Computed values

Ca2As (space group I4/mmm) / HSE / theoretical least direct gap 0.47 eV
LaSI (space group Pbca) / r²SCAN / formation energy -2.21 eV/atom
PtF2 (space group Immm) / r²SCAN+rVV10 (remark: the magnetic order is undecided) / largest atomic moment 0.29 μB / magnetisation 0.00 T / size of the spin polarisation at Fermi level 0.0 % / lead of parallel spins over the best other order -4 meV per magnetic atom
MgBeSiC2 (space group P3m1) / r²SCAN / magnetic moment 0.00 μB/atom
NiBe8 (space group I4/mmm) / r²SCAN / shear modulus 87 GPa / Young's modulus 215 GPa
PbBeO2 (space group Pca21) / r²SCAN+rVV10 / volume 14.8 Å³/atom
rutile TaO2 / r²SCAN / density 10.07 g/cm³ / energy above competing phases 84 meV/atom / cohesive energy 7.35 eV/atom / states at Fermi level 0.37 per eV per atom [measured: density 10 g/cm³ (tetragonal, 298 K)]
NaFeCl4 (space group P212121) / r²SCAN+rVV10 / volume 24.9 Å³/atom [measured: volume 26.45 Å³/atom (diffraction)]
PbCO3 (space group R3m), gap: own, wavelength: 589, thickness: 500 / r²SCAN+rVV10 with independent particles and r²SCAN+rVV10's gap, where absorption reaches 1 per μm (remark: by direct transitions alone, 0.16 eV above the indirect gap) / photon energy at which absorption reaches 1 per μm 4.04 eV
CuP2O6 (space group Pbam) / r²SCAN / density 2.90 g/cm³ / energy above competing phases 38 meV/atom / cohesive energy 5.01 eV/atom
Li3Sc3Nb2C4 (space group R-3m) / GGA-PBEsol (remark: metallic, and in good metals electrons carry most of the heat) / Debye mean of the sound speeds 2.91 km/s / highest sound speed in any direction 8.16 km/s / lowest sound speed in any direction 2.00 km/s / acoustic impedance of a polycrystal 19.2 MRayl / least lattice thermal conductivity at 300 K by Cahill's model 0.96 W/(m K)
KNiO2 (space group C2/m) / r²SCAN+rVV10 / formation energy -1.31 eV/atom
ScMn6GaSn5 (space group P-6m2) / r²SCAN (remark: the magnetic order is undecided) / magnetic moment 0.00 μB/atom
LiBa2Mg3 (space group P63/mmc) / r²SCAN / volume 34.1 Å³/atom
PbTcO3 (space group Imma) / GGA-PBEsol / largest atomic moment 1.18 μB / magnetisation 0.00 T / lead of parallel spins over the best other order -174 meV per magnetic atom
Ni2Mn2FeF10 (space group P42/mnm) / r²SCAN+U / largest atomic moment 4.24 μB / magnetisation 0.00 T / lead of parallel spins over the best other order -24 meV per magnetic atom
LaPt3B (space group Pm-3m) / GGA-PBE / density 14.07 g/cm³ / energy above competing phases 215 meV/atom / cohesive energy 6.10 eV/atom / states at Fermi level 0.66 per eV per atom
Tl3SrInTe3 (space group Fmm2) / HSE / theoretical band gap 0.33 eV
ScFeC2 (space group P4/nmm) / r²SCAN / volume 10.4 Å³/atom
KAg2F7 (space group C2/c) / r²SCAN / formation energy -1.61 eV/atom
Co6Ni (space group R-3), transition: Curie / PBE force theorem, mean field / mean-field Curie temperature by the force theorem 1593 K
K2NiF4-type Ba2SnO4 / r²SCAN / volume 16.4 Å³/atom [measured: volume 16.17 Å³/atom (diffraction)]
ScAlN2 (space group R-3m) / r²SCAN / volume 9.8 Å³/atom
Cs2AlTaO5 (space group P4/nmm) / r²SCAN / density 5.83 g/cm³ / energy above competing phases 182 meV/atom / cohesive energy 5.65 eV/atom
Gd2PdCd (space group Fm-3m) / GGA-PBE / density 8.96 g/cm³ / energy above competing phases 73 meV/atom / cohesive energy 3.49 eV/atom / states at Fermi level 0.67 per eV per atom
CsTaO2Cl2 (space group P-62m) / r²SCAN+rVV10 / formation energy -2.62 eV/atom
rock-salt LaSb (space group Fm-3m), compare: elements / DFT-LDA / volume in LDA 32.78 Å³ per atom / formation energy in LDA -1.258 eV per atom [measured: volume 34.17 Å³/atom (diffraction), formation enthalpy -261.1 kJ/mol (300 K, direct-reaction isoperibol calorimetry)]
alpha-cristobalite SiO2 (space group P41212) / GGA-PBE / volume 15.3 Å³/atom [measured: volume 14.27 Å³/atom (296 K, diffraction)]
NiCO3 (space group R-3c) / G0W0@HSE06 / least direct gap within one spin by G0W0 from HSE06 6.89 eV / splitting of the conduction edge between the spins by G0W0 from HSE06 0.00 eV / band gap by G0W0 from HSE06 6.89 eV / splitting of the valence edge between the spins by G0W0 from HSE06 0.00 eV
CaMnO3 (space group R-3c) / r²SCAN+U / lead of parallel spins with both orders on one structure -35.6 meV per magnetic atom / change of the lead of parallel spins for each 1% more volume 3.48 meV per magnetic atom / excess volume of parallel spins over the opposed order 0.56 % / size of the moments with parallel spins over that in the opposed order 1.02 / size of the change in the lead of parallel spins for 1% more volume 3.48 meV per magnetic atom / size of the change of volume that would bring the two orders level 9.4 %
Co2SbOF5 (space group P-1) / r²SCAN+U / largest atomic moment 2.63 μB / magnetisation 0.00 T / lead of parallel spins over the best other order -14 meV per magnetic atom
Ca2EuTaO6 (space group R-3) / r²SCAN / formation energy -3.24 eV/atom